DFT results

When VPd2Ag (Cmmm) is calculated with BEEF-vdW, the volume is 16 Å³/atom. We ran HISS on the (010) surface plane of monoclinic SrCa$_4$O$_5$ (C2/m) (film thickness 3.4 Å) and found that its ionization energy is 5.0 eV. We ran r2SCAN+SOC on a neutral Nb vacancy (site 1 of 4) in TaNb2CN2 (P3m1) (48-atom cell, from the pure elements) (remark: doubtful: it includes the strain energy of another functional's geometry) and found that its defect formation energy is 3.7 eV. We ran HSE06 on the (010) surface plane of monoclinic NaSnF$_2$Br (P2$_1$/m) (film thickness 6.1 Å) and found that its ionization energy is 6.1 eV. We ran PBEsol on a substitutional Cd impurity at the W site (Cd$_{W}$) in hP12-tungsten diboride (substituted fraction x = 1/16) and found that its density of states within about 0.4 eV of the Fermi level is 0.265 states/eV per atom. When tetragonal ZrNbMo$_2$Cr$_4$C$_4$ (I4mm) is calculated with r²SCAN, the density of states within about 0.4 eV of the Fermi level is 0.605 states/eV per atom, the shear modulus (Hill average) is 155.2 GPa, the Young's modulus (Hill average) is 390.7 GPa, the energy of mixing from NbMoCr2C2 and ZrMoCr2C2 in the P4mm structure is -0.167 meV/atom, the Poisson's ratio (Hill average) is 0.259 and the longitudinal speed of sound in a polycrystal is 7.918 km/s. We ran r2SCAN+D3(BJ)-ATM on a neutral Sc vacancy (V$_{Sc}$) (site 2 of 2) in trigonal YSc$_4$InN$_6$ (P$\bar{3}$m1) (calculated in a cell of 36 atoms) (remark: doubtful: the moment doesn't fit the electron count, so bands are partly filled on this k-mesh) and found that its net spin moment of the cell is 2.034 μB and its largest spin moment on one atom is 0.350 μB. When Mg2FeRh4Ge (P4/mmm) is calculated with r²SCAN, the density of states within about 0.4 eV of the Fermi level is 0.238 states/eV per atom, the spin polarisation near the Fermi level is -0.92 % and the largest spin moment on one atom is 3.538 μB. When the (10$\bar{1}$0) surface plane of hexagonal Sc$_3$RhNi$_2$Sn$_3$ (P$\bar{6}$2m) (film thickness 6.3 Å) is calculated with HSE06, the calculated band gap is 0.0 eV. When a neutral Ti vacancy (V$_{Ti}$) (site 2 of 3) in rhombohedral Ti$_3$Ta$_2$Al$_2$C$_3$ (R3m) (40-site supercell, all Δμ = 0 relative to the elemental phases) is calculated with r2SCAN+SOC (remark: doubtful: it includes the strain energy of another functional's geometry), the defect formation energy is 4.9 eV. We ran AM05 on delta-Pd$_2$Al$_3$ and found that its density of states within about 0.4 eV of the Fermi level is 0.242 states/eV per atom. We ran PBEsol on a (11-20) film of In$_2$AuCoSb$_2$ (around 9 Å in thickness, indices relative to the ordered structure's axes, outermost In exchanged for Sn) and found that its calculated band gap is 0.0 eV. When the (100) surface plane of tetragonal Pd$_7$GaAs$_2$ (I4/mmm) (film thickness 3.9 Å) is calculated with WC (remark: doubtful: it includes the strain energy of another functional's geometry), the surface energy is 1.4 J/m2. When a neutral Ga-on-P antisite (site 1 of 2) in Ga4P2AsSb (Pm) (32-atom cell) is calculated with r²SCAN, the mean outward shift of the defect site's first shell of neighbours is 0.038 Å and the largest shift of a host atom is 0.143 Å. We ran MACE-MPA-0 (machine-learned potential) on a substitutional Au impurity at the Ir site (Au$_{Ir}$) in rhombohedral Y$_2$IrNi$_3$ (R$\bar{3}$m) (substituted fraction x = 1/4) and found that its substitution energy is 0.4 eV. When the (010) surface plane of monoclinic InGa$_3$N$_3$As (Cm) (film thickness 7.0 Å) is calculated with HISS, the ionization energy is 5.9 eV. When a sheet of monoclinic AsS$_2$ (C2) (layer count 3) is calculated with r2SCAN+D3(BJ)-ATM, the electron affinity is 3.7 eV. We ran r²SCAN on monoclinic Au$_5$Zn$_2$Al$_2$ (C2/m) and found that its energy of formation is -0.3 eV/atom. When the (001) surface plane of orthorhombic Ta$_3$Al (Cmcm) (film thickness 9.3 Å) is calculated with HSE06, the density of states within about 0.2 eV of the Fermi level is 0.533 states/eV per atom. We ran r²SCAN on the (110) surface plane of tetragonal MgHgSe$_2$ (I$\bar{4}$2d) (film thickness 4.2 Å) and found that its ionization energy is 6.1 eV. We ran r²SCAN on a substitutional Ta impurity at the Hf site (Ta$_{Hf}$) in cubic Hf$_3$Zn$_3$N (Fd$\bar{3}$m) (substituted fraction x = 1/12) and found that its substitution energy is 0.6 eV. When orthorhombic YRu$_2$CP (Cmcm) is calculated with r²SCAN, the energy of formation is -0.8 eV/atom. When the (100) surface plane of orthorhombic La$_2$Cu$_2$Ga (Immm) (film thickness 8.6 Å) is calculated with HSE06, the density of states within about 0.2 eV of the Fermi level is 0.580 states/eV per atom. When Sr substituting for La in La2ScIr4Ga3 (C222) (1 in 6) is calculated with PBEsol, the substitution energy is 0.9 eV. When Al2 Ga2 Mn3 O12 Y1 (C2/m, monoclinic) is calculated with HSE06 (remark: not the ground state), the density is 5.563 g/cm³, the mean distance to the nearest neighbour is 1.935 Å, the lattice constant a is 10.24 Å, the lattice constant b is 7.253 Å, the lattice constant c is 7.252 Å and the β of the conventional cell is 134.9 °. We ran LDA on Cr3Pd2 (I4/mmm) (remark: doubtful: it includes the strain energy of another functional's geometry) and found that its energy of formation is 0.1 eV/atom. When In3Ga2AlP4Sb2 (Cm) is calculated with PET-MAD-S 1.6 (machine-learned potential), the longitudinal speed of sound in a polycrystal is 4.631 km/s, the transverse speed of sound in a polycrystal is 2.578 km/s and the elastic Debye temperature is 289.2 K. When the (110) surface plane of tetragonal CoNi$_2$Cu$_2$Al$_5$ (P4mm) (film thickness 8.2 Å) is calculated with LDA, the net moment is 0.0 μB/atom. When a substitutional Al impurity at the Ga site (Al$_{Ga}$) in rhombohedral GaS (gallium(II) sulfide) (R$\bar{3}$m) (dopant: Al, 12.5%) is calculated with r2SCAN+D3(BJ), the calculated widest gap near the Fermi level is 1.946 eV and the calculated gap between filled and empty levels is 1.946 eV. In the lab, GaS (3-layer polytype, R-3m) shows a band gap of 2.55 eV (film, room-temperature photoluminescence). When the (110) surface of SrCaAuAl (Amm2) (7.8 Å film) is calculated with r²SCAN, the work function is 3.1 eV. When a substitutional Sn impurity at the In site (Sn$_{In}$) in tetragonal BaIn$_2$Sb (P4mm) (substituted fraction x = 1/16) is calculated with r2SCAN+SOC, the density of states within about 0.4 eV of the Fermi level is 0.301 states/eV per atom. We ran HSE06+D3 on monoclinic CaOCl (C2/m) and found that its volume is 20 Å³/atom.